First-principles data

Task: estimate the GGA-PBE result for HfSi₂C₃ (space group P3m1) (at the lattice parameters of GeSi₂C₃) (remark: doubtful).
Answer: N(E) within ~0.2 eV of E_F 0.116 states/eV per atom

Task: estimate the GGA-PBEsol result for double perovskite Ba₂CoMoO₆ ((001)-plane biaxial strain: +2%).
Answer: N(E) within ~0.2 eV of E_F 0.409 states/eV per atom, electron spin polarization in an energy window around E_F -99.81 %, maximum atom-resolved spin moment 2.533 μB, energy difference ΔE with respect to the unstrained lattice 4.925 meV per atom and mean in-plane normal stress in the tension-positive convention 3.170 GPa
Experimentally, unstrained Ba2CoMoO6 (Fm-3m) has an ordered moment of 2 μB (for Co, 4 K, neutron diffraction).

Q: What does GGA-PBEsol give for HgSnN₂ (space group R3m) (under uniaxial strain of +1.2% in the [112̄0] direction)?
A: The N(E) within ~0.2 eV of E_F is 0.242 states/eV per atom, the average Fermi velocity is 1.925 10⁵ m/s, the energy difference ΔE with respect to the unstrained lattice is 0.419 meV per atom and the uniaxial stress σ (positive in tension) is 0.814 GPa.

Q: What does WC give for HfZrN₂ (space group P4/mmm) (at the lattice parameters of HfTiN₂)?
A: The N(E) within ~0.2 eV of E_F is 0.269 states/eV per atom and the average Fermi velocity is 11.30 10⁵ m/s.

Q: What does PBE+D3 give for rhombohedral Sb (space group R3̄m) ((0001)-plane biaxial strain: +1.2%) (remark: doubtful: the k-mesh, or the interpolation on it, may be too coarse)?
A: The N(E) within ~0.2 eV of E_F is 0.059 states/eV per atom.

Q: What does r²SCAN give for NbW (space group P3m1)?
A: The N(E) within ~0.2 eV of E_F is 0.803 states/eV per atom.

Task: estimate the GGA-PBEsol result for IrNi₃Si₄ (space group Pm) ((010)-plane biaxial strain: -1.5%).
Answer: N(E) within ~0.2 eV of E_F 0.277 states/eV per atom, energy difference ΔE with respect to the unstrained lattice 2.949 meV per atom and mean in-plane normal stress in the tension-positive convention -2.814 GPa

Q: What does GGA-PBEsol give for Ga2NAs (space group R3m) (on the lattice of Ga2NP)?
A: The N(E) within ~0.2 eV of E_F is 0.127 states/eV per atom.